| Crystal | Symmetry | Case | measured | Method | Result |
|---|---|---|---|---|---|
| zinc-blende ZnSe | F-43m | - | volume = 22.55 Å³/atom (diffraction) | GGA-PBE | volume 23.5 Å³ per atom |
| MnP-type MoAs | Pnma | - | - | r²SCAN | computed band gap 0.00 eV |
| PtSn4 | Ccce | (001) surface, 13.1 Å film | - | GGA-PBE | density of states within about 0.2 eV of the Fermi level 0.494 states/eV per atom |
| AlNi2As (010) surface | Pmn21 | 10.8 Å film | - | DFT-LDA | density of states at the Fermi level 0.521 states/eV per atom |